Formula & Symmetry & System & lab value & Method & Remark & Result \\
\hline
Al2 Rh1 Ru1 & P4/mmm & (110) face, 8.4 Å thin film & - & DFT-r2SCAN & doubtful: it includes the strain energy of another functional's geometry & specific surface energy 2.38 J m-2 \\
HfSSe & C2/m & sheet, 3 layers & - & PBE+D3(BJ) & - & ionization energy 5.66 eV \\
Al4 As4 Ga1 Sb1 & R3m & (11-20) face, 8.2 Å thin film & - & PET-MAD-S 1.6 (machine-learned potential) & - & specific surface energy 0.75 J m-2 \\
WMo3SeTe7 & Pm & - & - & PBE+D3(BJ) & - & cell volume per atom 23.6 Å3/atom \\
As1 Br1 Pt1 & P3m1 & isolated sheet, 4 monolayers & - & PBE+D3(BJ) & - & average distance from each atom to its closest neighbor 2.553 Å; geometric thickness (center to center of the outermost atoms) 20.73 Å; average layer spacing d_avg 5.890 Å \\
1T-rhodium ditelluride & P-3m1 & substitutional Br on the Te site, 1/18 substitution & - & PBE+D3(BJ) & - & unit-cell parameter a 3.912 Å; c lattice constant 5.263 Å; mean distance between the dopant and its 3 nearest neighbours 2.636 Å; volume change per atom -0.235 % \\
Hf1 S2 Se2 Ti1 & Pm & isolated sheet, 2 monolayers & - & DFT-PBE & doubtful & vacuum work function 5.35 eV \\
Ga3 In1 S1 Se3 & P3m1 & neutral S self-interstitial, 32-atom host supercell & - & HSE06@PBE & doubtful & calculated largest gap near EF 1.368 eV \\
As3 Ga2 In2 N1 & Fmm2 & - & - & DFT-PBEsol & - & mean N–neighbor distance (4 nearest neighbors) 2.099 Å \\
C1 Ge1 Si2 & P3m1 & (11-20) face, 5.2 Å thin film & - & DFT-PBE & - & average distance from each atom to its closest neighbor 2.003 Å; distance between the top and bottom atomic planes of the slab 4.652 Å; minimum atomic pair distance r_min 1.800 Å \\
orthorhombic GeS & Pnma & - & - & rev-vdW-DF2 & - & effective mass of electrons 0.26 m₀ \\
ordered AlAs0.5Sb0.5 & R3m & neutral Al monovacancy (next to 1 As and 3 Sb), 28-atom host supercell & - & DFT (LDA) & doubtful & cell spin magnetic moment 0.000 μB; largest local spin magnetic moment μ_spin 0.000 μB \\
sodium bismuth disulfide (NaBiS2) & Fdd2 & (100) face, 10.2 Å thin film & - & DFT-PBE & - & specific surface energy 0.48 J m-2 \\
tritin tetranitride (Sn3N4) & P31c & - & - & DFT-r2SCAN & - & unit-cell parameter a 9.116 Å; c lattice constant 6.590 Å \\
ordered Hg0.5Zn0.5Se & R3m & (11-20) face, 4.1 Å thin film & - & DFT-r2SCAN & - & specific surface energy 0.20 J m-2 \\
silver indium tungsten oxide (AgInW2O8) & P2/c & - & volume 12.95 Å³/atom (diffraction) & DFT-r2SCAN & - & cell volume per atom 12.6 Å3/atom \\
In2 Ni1 Pd1 Zn2 Zr4 & Amm2 & - & - & SCAN & doubtful: it includes the strain energy of another functional's geometry & enthalpy of formation -0.56 eV atom⁻¹ \\
lithium metathioborate (LiBS2) & I-42d & - & - & DFT-r2SCAN & doubtful: it includes the strain energy of another functional's geometry & enthalpy of formation -0.94 eV atom⁻¹ \\
CsCl-type LiPb & - & (110) face, 5.0 Å thin film & - & revPBE & - & vacuum work function 3.29 eV \\
dimanganese arsenide (Mn2As) & P4/nmm & (100) face, 5.3 Å thin film & - & DFT-PBEsol & - & DOS within ~0.2 eV of EF 0.926 states/eV per atom; spin polarization ratio near the Fermi energy -2.38 %; largest local spin magnetic moment μ_spin 3.156 μB \\
cubic indium mononitride & - & - & InN (P63mc): volume 15.39 Å³/atom (diffraction) & DFT-PBE & - & cell volume per atom 16.1 Å3/atom \\
ordered Ta0.25Nb0.75 & Fm-3m & - & - & MACE-MPA-0 (machine-learned potential) & - & cell volume per atom 18.3 Å3/atom \\
C2 Si1 Ti1 & R3m & substitutional P on the C site (next to 3 Si and 1 Ti), x_P = 7.14% & - & DFT-r2SCAN & doubtful: the moment doesn't fit the electron count, so bands are partly filled on this k-mesh & calculated largest gap near EF 1.364 eV; calculated ε(lowest unoccupied) − ε(highest occupied) 0.000 eV \\
O8 Sn3 Ti1 & Immm & - & - & DFT (LDA) & - & calculated largest gap near EF 1.557 eV; calculated ε(lowest unoccupied) − ε(highest occupied) 1.557 eV \\